cubic barium metatitanate, under biaxial strain of +2% in the (111) plane by GGA-PBE → V/N 13.5 Å3/atom [measured: unstrained BaTiO3 (Pm-3m): volume = 12.86 Å³/atom (diffraction)]
ScIrSi3 (I4mm), +1.5% uniaxial deformation along [110] by GGA-PBE → V/N 16.5 Å3/atom
HfTi5N6 (C2/m), -0.8% biaxial strain in the (010) plane by PET-MAD-S 1.6 (machine-learned potential) → V/N 9.8 Å3/atom
ScGaAl2N4 (Cm), -3% uniaxial deformation along [010] by GGA-PBE → V/N 11.8 Å3/atom
W2Ta2Se7Te (Pm) by r2SCAN+D3(BJ) → V/N 21.9 Å3/atom
tantalum(IV) carbide (P3m1), external pressure of 2 GPa by PET-MAD-S 1.6 (machine-learned potential) → V/N 13.9 Å3/atom [measured: TaC (Fm-3m) at ambient pressure: volume = 11.04 Å³/atom (diffraction)]
AuCuCd2Pb2 (F222), -1.5% uniaxial deformation along [001] by PET-OMAD-S (machine-learned potential) → V/N 21.7 Å3/atom
Si4Ge3C (P-43m) by GFN1-xTB (tight binding) → V/N 19.5 Å3/atom
LaIrSi3 (I4mm), under biaxial strain of -3% in the (001) plane by r2SCAN+SOC → V/N 17.4 Å3/atom [measured: unstrained LaIrSi3 (I4mm): volume = 18.04 Å³/atom (diffraction)]
Na4TeO5 (P-1), external pressure of 4 GPa by GGA-PBE → V/N 12.1 Å3/atom [measured: Na4TeO5 (P-1) at ambient pressure: volume = 11.88 Å³/atom (diffraction)]
CuPtS2 (P-3m1) by MACE-MPA-0 (machine-learned potential) → V/N 16.0 Å3/atom
Ge5Si3 (P3m1), under biaxial strain of +1% in the (0001) plane by LDA → V/N 21.6 Å3/atom
GeBiSbTe4 (C2/m), under biaxial strain of +1% in the (001) plane by PET-OMat-S (machine-learned potential) → V/N 31.5 Å3/atom
HfZr4TiN6 (Cm) by r²SCAN → V/N 11.6 Å3/atom
Pb2Si3C5 (P3m1) by PET-OMat-S (machine-learned potential) → V/N 13.6 Å3/atom
PtPdNi2Si4 (Pm), under biaxial strain of +2.4% in the (100) plane by GGA-PBEsol → V/N 13.7 Å3/atom